Simulation summary

compound	symmetry	case	method	result	lab value
Ca3Au2Bi2	Cmmm	-	G₀W₀@r2SCAN	τe at 2 eV (G₀W₀) 11.3 fs; electron λ_inel (2 eV, G₀W₀) 4.6 nm; electron λ_inel (5 eV, G₀W₀) 0.6 nm; inelastic lifetime τ of 2 eV holes in the G0W0 approximation 5.5 fs; G0W0 hole inelastic mean free path at 2 eV 3.4 nm	-
SrLa3Te4	R-3m	-	r2SCAN+rVV10	crystal density 6.12 g/cm³; energy relative to the most stable decomposition products 15 meV atom⁻¹; E_coh per atom 4.96 eV atom⁻¹; DOS at EF 0.59 per eV per atom	-
(1 1 0)-oriented Y4TiN5 surface	I4/mmm	-	r2SCAN	surface formation energy 0.89 J m⁻²	-
Y2MgSe4	Fd-3m	-	r2SCAN	ΔHf -1.99 eV atom⁻¹	-
L21 Co2CrGa	-	j: 0.88, double counting: fixed, bands: r2scan, kelvin: 600	r2SCAN+DMFT at 600 K with J = 0.88 eV and a fixed double counting	relative change in ρ at one-tenth of the assumed scattering rate 3 %; paramagnetic PF (DMFT, 600 K) 1.9 μW/(cm K²); paramagnetic DMFT electronic thermal conductivity at 600 K 7.2 W m⁻¹ K⁻¹	-
cubic spinel zinc gallate	-	-	Boltzmann equation in r2SCAN	wave-like tunneling fraction of the lattice thermal conductivity at 300 K from the Boltzmann transport equation with r2SCAN 3.30 %; lattice thermal conductivity anisotropy ratio κ_max/κ_min at 300 K (BTE, r2SCAN) 1.00; lattice thermal conductivity along the least conductive direction at 300 K (BTE, r2SCAN) 23.68 W m⁻¹ K⁻¹; mean phonon Γ/ω at 300 K (r2SCAN BTE) 1.54 %; lattice thermal conductivity (κxx + κyy + κzz)/3 at 300 K in r2SCAN 23.68 W m⁻¹ K⁻¹	thermal conductivity = 22.1 W/(m K) (single crystal, 295 K, laser flash diffusivity)
Cu2MoO5	C2/m	-	Boltzmann equation in r2SCAN+U	relative contribution of phonon coherences to the lattice thermal conductivity at 300 K (BTE, r2SCAN+U) 23.09 %; average frequency-normalised phonon broadening at 300 K from r2SCAN+U Boltzmann transport calculations 5.11 %	-
HfZrO4	P21	-	r2SCAN	high-frequency relative permittivity 4.87; lowest optical phonon frequency at Γ 123 cm⁻¹; highest zone-centre vibrational frequency including the LO shift 790 cm⁻¹; average polar-mode frequency ⟨ω⟩ 230 cm⁻¹	-
Al2Te2Se	Imm2	-	AMSET without the carriers' screening of phonons (r2SCAN's bands fitted to HSE06's, with spin-orbit coupling)	μn at 600 K from AMSET 30 cm²/(V s); peak n-type thermoelectric power factor S²σ at 600 K from AMSET 30.1 μW/(cm K²); n-type Seebeck coefficient S (10¹⁹ cm⁻³, 600 K, AMSET) -413 uV/K; ZT at optimal n-type doping (T = 600 K, assumed κL) 0.73; electron drift mobility along the second-best axis at T = 600 K from AMSET 36 cm²/(V s); electron POP scattering rate at 600 K (undoped crystal) 106.5 per ps	-
δ-TaN	Fm-3m	(100) surface	r2SCAN	surface formation energy 1.18 J m⁻²	-
CuMg2AlSe4	I-42m	-	HSE06	calculated smallest valence-to-conduction band separation at the same k-point 2.77 eV	-
Ba4GaO	P21/m	-	r2SCAN	V/N 41.5 Å3/atom	-
MgGa10O16	R3m	-	r2SCAN	ΔHf -2.14 eV atom⁻¹	-
Ca3ZnAl	Cmcm	-	r2SCAN, for the best-conducting or the mean polarisation	lowest plasmon energy for the electric field along the most conductive direction or averaged over directions 11.13 eV	-
MgBeTe2	I-42d	-	full matrix elements in PBEsol, on HSE06's bands	hole mobility calculated with full matrix elements 110 cm²/(V s)	-
(11-21)-oriented TbPt2Cu3 surface	P6/mmm	-	r2SCAN	WF 4.24 eV	-